First-principles data

AuAg$_8$ [I4/mmm] ((001) in-plane biaxial strain of +1.5%) was studied in PBEsol, where its volume equals 16.8 A^3/atom.
Ag$_3$Cu$_3$Pt [Cmcm] ((100) in-plane biaxial strain of -0.5%) was studied in EAM (force field), where its volume equals 14.3 A^3/atom.
2H-CuAlO2 [P63/mmc] (+1% biaxial strain in the (10-10) plane) was studied in HSE06, where its volume equals 10.1 A^3/atom. As measured, unstrained CuAlO2 (P63/mmc) has a volume of 9.99 Å³/atom (diffraction).
Within vdW-DF3-opt2, monteponite (CdO) ((001) in-plane biaxial strain of +2%) is found to have a volume of 13.6 A^3/atom. Experiment gives unstrained CdO (Fm-3m) a volume of 12.95 Å³/atom (diffraction).
Ta$_3$WC$_4$ [Pm-3m] was studied in TM, where its volume equals 10.8 A^3/atom.
CmPt2 [Fd-3m] (at 12 GPa) was studied in LDA, where its volume equals 17.1 A^3/atom.
CeAu2In [Fm-3m] was studied in optPBE-vdW, where its volume equals 22.9 A^3/atom. Experiment gives it a volume of 22.28 Å³/atom (diffraction).
Within HSE06+D3, C$_6$H$_8$N$_{10}$O$_{10}$ [P-1] ((010) in-plane biaxial strain of +1.6%) is found to have a volume of 10.3 A^3/atom. In the lab, unstrained C6H8N10O10 (P-1) shows a volume of 10.11 Å³/atom (173 K, diffraction).
CaInAlSe4 [I-4] (+1% biaxial strain in the (100) plane) was studied in OFR2, where its volume equals 28.2 A^3/atom.
Within SevenNet-l3i5 (machine-learned potential), Au$_2$GaAl$_2$ [Cmc2$_1$] (remark: doubtful: it relaxed to a cell whose proportions differ from the given one's by over 8%) is found to have a volume of 18.1 A^3/atom.
Within HSE06, Ba$_4$Bi$_2$Se [I4/mmm] is found to have a volume of 47.1 A^3/atom.
Within PET-OMat-S+D3(BJ) (machine-learned potential), AgSbS2 [Pnma] (-0.5% biaxial strain in the (010) plane) is found to have a volume of 22.6 A^3/atom. Experiment gives unstrained AgSbS2 (C2/c) a volume of 23.17 Å³/atom (diffraction).